Simulation summary

Q: What does PBE give for CsNaTe (P4/nmm)?
A: The density ρ is 3.787 g cm⁻³, the mean NN distance is 3.449 Å, the a-axis lattice constant is 5.355 Å, the length of lattice vector c is 8.672 Å and the mean bond length between the Te site and its 4 nearest neighbours is 3.193 Å.

Q: What does PBE+D3(BJ) give for ordered In0.5Ga0.5Te (P-6m2)?
A: The density ρ is 5.652 g cm⁻³, the mean NN distance is 2.694 Å, the a-axis lattice constant is 4.199 Å, the length of lattice vector c is 16.92 Å and the mean bond length between the Te site and its 3 nearest neighbours is 2.774 Å.

Q: What does PBEsol give for MnZn (Pm-3m) (+2% (110) biaxial strain)?
A: The density ρ is 7.639 g cm⁻³, the mean NN distance is 2.545 Å, the shortest Zn–X distance (X in the first shell) is 2.545 Å, the distance from zinc to the furthest atom in its first coordination sphere is 2.597 Å and the out-of-plane strain normal to (110) is -1.121 %.

Q: What does PBEsol give for Ti3Si3N8 (Pm)?
A: The density ρ is 3.413 g cm⁻³, the mean NN distance is 1.786 Å, the a-axis lattice constant is 7.606 Å, the cell length b is 3.044 Å, the length of lattice vector c is 7.842 Å and the β (conventional cell) is 114.4 °.

Task: estimate the PBE result for B2 potassium chloride (Pm-3m).
Answer: density ρ 2.194 g cm⁻³, mean NN distance 3.321 Å, a-axis lattice constant 3.835 Å and shortest K–X distance (X any atom) 3.321 Å
Experiment gives KCl (cubic, Fm-3m) a density of 1.98 g/cm³ (298 K).

Task: estimate the PBE result for TiSiC2 (P6_3mc).
Answer: density ρ 3.510 g cm⁻³ and mean NN distance 1.940 Å

Q: What does PBEsol give for copper indium sulfide (CuInS2) (R3m)?
A: The density ρ is 5.232 g cm⁻³, the mean NN distance is 2.348 Å, the a-axis lattice constant is 3.822 Å, the length of lattice vector c is 18.25 Å and the shortest Cu–X distance (X any atom) is 2.255 Å.
When CuInS2 (chalcopyrite, I-42d) is measured, the density is 4.71 g/cm³.

Q: What does rev-vdW-DF2 give for W3SnS7Se (P3m1)?
A: The density ρ is 6.976 g cm⁻³, the mean NN distance is 2.472 Å, the a-axis lattice constant is 3.290 Å, the length of lattice vector c is 24.73 Å and the mean bond length between the Sn site and its 6 nearest neighbours is 2.529 Å.

Task: estimate the PBEsol result for L12 ScPd3 (Pm-3m).
Answer: density ρ 9.864 g cm⁻³, mean NN distance 2.788 Å, a-axis lattice constant 3.943 Å and mean bond length between the Pd site and its 12 nearest neighbours 2.788 Å
As measured, ScPd3 (Pm-3m) has a = 3.958 Å (diffraction).

Q: What does r2SCAN give for ZrWAlC (P3m1) (P3m1 site ordering, fraction of unlike pairs = 33%)?
A: The density ρ is 8.724 g cm⁻³, the mean NN distance is 2.346 Å, the a-axis lattice constant is 3.141 Å and the length of lattice vector c is 27.99 Å.

Q: What does PBEsol give for NiFeCr4S8 (F-43m) (remark: not the ground state)?
A: The density ρ is 4.354 g cm⁻³, the mean NN distance is 2.205 Å, the a-axis lattice constant is 9.594 Å and the mean bond length between the Ni site and its 4 nearest neighbours is 2.130 Å.

Task: estimate the r2SCAN result for LuYSc2O6 (Imm2).
Answer: density ρ 6.029 g cm⁻³, mean NN distance 2.100 Å, a-axis lattice constant 5.598 Å, cell length b 8.103 Å, length of lattice vector c 5.461 Å and mean bond length between the Sc site and its 6 nearest neighbours 2.096 Å

Task: estimate the r2SCAN result for ZrV6N7 (R-3).
Answer: density ρ 6.355 g cm⁻³, mean NN distance 1.940 Å, a-axis lattice constant 7.885 Å, length of lattice vector c 7.205 Å and mean bond length between the Zr site and its 6 nearest neighbours 2.158 Å

Task: estimate the PBE result for ordered Sc0.6Ga0.4N (C2/m).
Answer: density ρ 5.252 g cm⁻³, mean NN distance 2.132 Å, a-axis lattice constant 9.775 Å, cell length b 4.481 Å, length of lattice vector c 6.857 Å and β (conventional cell) 133.5 °

Q: What does PBE give for zinc blende germanium carbide (F-43m)?
A: The density ρ is 5.749 g cm⁻³, the mean NN distance is 1.995 Å, the a-axis lattice constant is 4.607 Å and the shortest Ge–X distance (X any atom) is 1.995 Å.

Q: What does r2SCAN give for MgCu3O4 (P3m1)?
A: The density ρ is 5.089 g cm⁻³, the mean NN distance is 1.936 Å, the a-axis lattice constant is 3.181 Å, the length of lattice vector c is 10.38 Å and the mean bond length between the Cu site and its 4 nearest neighbours is 1.950 Å.